{"formula": "monoclinic SnTiNb2S8", "sg": "Cm", "case": "nanosheet, 1-layer-thick film", "xc": "rVV10", "DOS within ~0.2 eV of E_F [states/eV per atom]": 0.453}
{"formula": "beta-quartz GeO2", "sg": "P6222", "xc": "r2SCAN meta-GGA", "cell volume per atom [Å3/atom]": 16.4, "experiment": "GeO2 (P42/mnm): volume = 9.26 Å³/atom (diffraction)"}
{"formula": "tetragonal Sc5Sb4Se", "sg": "I4/m", "xc": "PET-OMAD-S (machine-learned potential)", "cell volume per atom [Å3/atom]": 23.5}
{"formula": "TiNbV4", "sg": "F-43m", "case": "Zr substituting for Nb, 1 in 4", "xc": "DFT (PBEsol)", "ΔE_sub [eV]": 0.34}
{"formula": "cubic Co6BSn2", "sg": "Fm-3m", "case": "(111) facet, 4.3-Å-thick slab", "xc": "HSE06 hybrid DFT", "net spin moment [μB/atom]": 1.24}
{"formula": "orthorhombic NiTeO4", "sg": "Imma", "case": "(110) facet, 8.5-Å-thick slab", "xc": "PBEsol+DMFT", "remark": "not the ground state", "calculated band gap [eV]": 0.52}
{"formula": "trigonal WMoSeTe3", "sg": "P3m1", "case": "iron substituting for molybdenum (Fe_Mo) (site 1 of 2), 1/6 substitution", "xc": "SevenNet-l3i5 (machine-learned potential)", "remark": "doubtful: it includes the strain energy of another functional's geometry", "ΔE_sub [eV]": 0.78}
{"formula": "tetragonal Rb2CrCl4", "sg": "I4/mmm", "case": "(100) facet, 7.4-Å-thick slab", "xc": "r2SCAN+rVV10", "net spin moment [μB/atom]": 0.57}
{"formula": "monoclinic CsThS2F", "sg": "P21/m", "xc": "HSE06 hybrid DFT", "minimum nearest-neighbour distance [Å]": 2.185}
{"formula": "triclinic Pd3Bi2MnO8", "sg": "P-1", "case": "antimony substituting for bismuth (Sb_Bi), 1/4 substitution", "xc": "DFT (PBEsol)", "DOS within ~0.4 eV of E_F [states/eV per atom]": 0.222, "spin polarization P close to the Fermi level [%]": -38.37, "net magnetic moment of the simulation cell (spin only) [μ_B]": 5.245, "maximum spin magnetic moment on a single atom [μ_B]": 2.359}
{"formula": "monoclinic Ta4W3", "sg": "Cm", "xc": "HSE06 hybrid DFT", "calculated band gap [eV]": 0.00}
{"formula": "hexagonal Zr6FeGa2", "sg": "P-62m", "case": "neutral nitrogen interstitial defect (N_i), supercell size: 27 atoms", "xc": "r2SCAN+rVV10", "DOS within ~0.4 eV of E_F [states/eV per atom]": 0.903}